Simulation summary

Formula  Space group  Case  observed  Theory  Remark  Result
triclinic RuZr6S  No. 2  -  -  PBEsol  -  E_f -0.5 eV/atom
monoclinic V6PdPtSi4  No. 6  -3% uniaxial strain parallel to [010]  -  HSE12s  -  average DOS within approximately ±0.4 eV of the Fermi level 0.453 states/eV per atom
orthorhombic Pb3Mg2Se3S2  No. 44  -  -  PBEsol  -  electron band mass 0.24 m_e
orthorhombic NiCoSi2  No. 26  biaxially strained by +1% in the (001) plane  -  LDA  -  average DOS within approximately ±0.2 eV of the Fermi level 0.334 states/eV per atom
Sc2NaAgTe4  Ima2  -  -  PET-MAD-S 1.6 (machine-learned potential)  -  E_f -1.1 eV/atom
hexagonal RuCo3  No. 187  -  -  PBEsol  -  mass per unit volume 10.31 g/cm^3; mean nearest-neighbor separation 2.447 Å; length of lattice vector a 2.551 Å; unit-cell parameter c 7.941 Å; mean bond length between the Ru site and its 12 nearest neighbours 2.537 Å
monoclinic C6H14N2  No. 14  biaxially strained by +2.25% in the (001) plane  -  HSE06+D3  -  calculated minimum vertical band gap 5.828 eV; reciprocal of the direction-averaged inverse hole effective mass 2.180 m_e
tetragonal AlCo4Fe2Si  No. 129  -  -  r2SCAN  -  mass per unit volume 7.502 g/cm^3; mean nearest-neighbor separation 2.421 Å; length of lattice vector a 3.975 Å; unit-cell parameter c 11.28 Å; mean bond length between the Si site and its 8 nearest neighbours 2.416 Å
V3Cr3Ge2  R32  +1.6% biaxial strain in the (0001) plane  -  revTPSS  -  average DOS within approximately ±0.2 eV of the Fermi level 0.514 states/eV per atom
tetragonal Al2Ru2TaGe  No. 139  -  -  MS0  doubtful: it includes the strain energy of another functional's geometry  E_f -0.5 eV/atom
tetragonal Ag2SrF8  No. 97  -  -  LDA  doubtful: it includes the strain energy of another functional's geometry  E_f -2.0 eV/atom
trigonal Bi3CuAuCo  No. 164  -  -  PBEsol  -  mean atomic volume 21 Å³ per atom
hexagonal MnNbAs  No. 189  -  -  r2SCAN  not the ground state; doubtful  elastic stiffness c44 90.86 GPa; M_orb for the most magnetic atomic species 0.040 μ_B; Hill-averaged Poisson ratio 0.299; longitudinal wave velocity of the polycrystalline aggregate 5.257 km/s; transverse acoustic velocity vT in polycrystalline form 2.817 km/s; Debye temperature from elastic constants 376.3 K
tetragonal Cd2SiO4  No. 139  cell parameters taken from Ca2SiO4  Cd2SiO4 (Fddd): bulk modulus = 119.5 GPa (by diffraction, on a single crystal)  r2SCAN  -  bulk modulus B0 192 GPa
Sr2Au4AgSn3  P-4m2  -  -  r2SCAN  -  E_f -0.6 eV/atom
monoclinic Ga7Ti3  No. 12  -  -  MACE-MPA-0 (machine-learned potential)  -  E_f -0.4 eV/atom
monoclinic C12H24MnN6O2S4  No. 14  -  volume = 10.80 Å³/atom (200 K, diffraction)  MACE-MPA-0+D3(BJ) (machine-learned potential)  -  mean atomic volume 12 Å³ per atom
hexagonal SnSe  No. 187  -  SnSe (Pnma): transverse speed of sound = 1250 m/s (ultrasonic pulse echo); SnSe (α, Pnma): Poisson's ratio = 0.22, longitudinal speed of sound = 2717 m/s  PBEsol  -  elastic stiffness c13 45.03 GPa; elastic stiffness c33 137.0 GPa; elastic stiffness c44 19.46 GPa; Hill-averaged Poisson ratio 0.366; longitudinal wave velocity of the polycrystalline aggregate 3.247 km/s; transverse acoustic velocity vT in polycrystalline form 1.494 km/s
tetragonal Al4Ga3Ba2Ge  No. 115  -  -  HSE06  -  mean atomic volume 23 Å³ per atom
tetragonal Ag2Au8NbTa  No. 123  -0.75% uniaxial strain parallel to [001]  -  r2SCAN  -  mean atomic volume 17 Å³ per atom
orthorhombic ordered Ge1.5Si1.5C2  No. 44  -  -  r2SCAN+D3(BJ)  -  589 nm reflectivity 18.33 %; refractive index at a wavelength of 589 nm 2.433; extinction coefficient at 589 nm 0.362; refractive index at a wavelength of 193 nm 2.907; extinction coefficient at 193 nm 2.639
W4Ni  I4/m  -3% biaxial strain in the (001) plane  -  PBEsol  -  average DOS within approximately ±0.2 eV of the Fermi level 0.794 states/eV per atom; strain-induced change in total energy 23.88 meV atom⁻¹; average of the two in-plane principal stresses (tension taken as positive) -7.824 GPa
SnGe2SeTe2  Cm  +0.75% uniaxial strain along [010]  -  r2SCAN  doubtful  longest Ge bond length in the first coordination shell 3.559 Å
tetragonal CuGdMg2  No. 139  -  -  r2SCAN  -  longitudinal wave velocity of the polycrystalline aggregate 3.655 km/s; transverse acoustic velocity vT in polycrystalline form 1.758 km/s; Debye temperature from elastic constants 214.7 K
monoclinic InAl2GaAs2Bi2  No. 8  -  -  WC  doubtful: it includes the strain energy of another functional's geometry  E_f -0.1 eV/atom
BAl3P2As2  Cmm2  -  -  SCAN  doubtful: it includes the strain energy of another functional's geometry  E_f -0.4 eV/atom
NbWCo9Cu  R3m  -  -  SevenNet-0 (machine-learned potential)  -  bulk modulus B0 203 GPa
Co2NiGa3  P4/mmm  -1.5% biaxial strain in the (001) plane  -  OFR2  -  mean atomic volume 11 Å³ per atom
orthorhombic Bi2SnBa  No. 63  -  -  r2SCAN  -  E_f -0.5 eV/atom
AuSnAs  C2  -  -  HSE03  doubtful: the gap is so narrow that the bands may be crossed or inverted  calculated minimum vertical band gap 0.751 eV
monoclinic Al3InBN5  No. 8  -  -  r2SCAN  -  E_f -1.1 eV/atom
trigonal Si2Se3  No. 162  -  -  r2SCAN+rVV10  -  mass per unit volume 4.338 g/cm^3; mean nearest-neighbor separation 2.347 Å; length of lattice vector a 6.263 Å; unit-cell parameter c 6.604 Å; mean bond length between the Se site and its 3 nearest neighbours 2.522 Å